tungsten disulphide in #136 was studied in DFT-PBEsol, where its softest optical mode frequency at q = 0 (negative if unstable) equals -59.63 cm^-1.

Within DFT-PBEsol, ordered In0.75Al0.25P in #8 is found to have a volume of 24.0 Å3/atom.

Within DFT-PBE, periclase (magnesia) is found to have an E_f of -2.73 eV per atom. In experiments on it, the formation enthalpy is -143.84 kcal/mol (periclase).

ThAl2 in #191 was studied in DFT-PBEsol, where its E_f equals -0.43 eV per atom. Experiment gives it a formation enthalpy of -140 kJ/mol (298 K, direct synthesis calorimetry).

CsLaBi in #139 was studied in MACE-MPA-0 (machine-learned potential), where its isotropic shear modulus μ (Hill approximation) equals 9.92 GPa, its isotropic Young's modulus in the Voigt–Reuss–Hill (VRH) scheme equals 25.04 GPa, its elastic stiffness coefficient c11 equals 31.74 GPa, its elastic stiffness coefficient c12 equals 12.33 GPa, its elastic stiffness coefficient c13 equals 9.82 GPa and its elastic stiffness coefficient c33 equals 30.83 GPa.

Within PET-OMAD-S (machine-learned potential), ordered Sc0.6In0.4N in #166 is found to have an incompressibility of 190 GPa.

Within DFT-PBEsol, zinc silicon nitride in #160 (P = 15 GPa) is found to have a theoretical bandgap energy of 0.88 eV.

Within DFT-PBEsol, zincblende gallium(III) nitride is found to have a relative energy vs. the wurtzite polymorph of 5.84 meV atom⁻¹.

Within MACE-MPA-0 (machine-learned potential), cubic sodium tetraselenoantimonate (under biaxial strain of +2% in the (001) plane, other dimensions fixed) (remark: without LO-TO splitting) is found to have a highest Γ-point phonon frequency of 228 cm^-1.

NbZrCrN3 in #107 was studied in WC (remark: not the ground state), where its electronic density of states near the Fermi level (within about 0.2 eV) equals 0.362 states/eV per atom, its degree of spin polarisation around E_F equals -2.52 % and its largest atomic spin magnetic moment equals 2.656 Bohr magnetons.

ordered SrZr0.25Ti0.75O3 in #47 (P = 2 GPa) was studied in DFT-PBE, where its hole effective mass m_h* harmonically averaged over directions equals 1.258 m_0.

Sr2ZrRuO6 in #87 was studied in DFT-PBEsol, where its volume equals 12.8 Å3/atom.

PtPdTe4 in #14 ([001] axis strained uniaxially by -2.4%) was studied in PET-OMAD-S (machine-learned potential), where its strain energy equals 2.767 meV atom⁻¹ and its stress along the uniaxial loading direction (positive for tension) equals -1.605 GPa.

Within PBE0@PBE, lithium bismuthate in #167 is found to have a theoretical smallest valence-to-conduction band gap at the same k-point of 2.197 eV. Experimentally, LiBiO3 (Pccn) has an optical gap of 1.8 eV (diffuse reflectance).

A sheet of ZrSnSSe3 (+1.2% uniaxial strain along the shortest lattice vector) was studied in DFT-PBE, where its resulting in-plane strain in the transverse direction equals -0.328 %.

La3Mo2N3O4 in Immm was studied in DFT (r2SCAN), where its electronic density of states near the Fermi level (within about 0.4 eV) equals 0.249 states/eV per atom.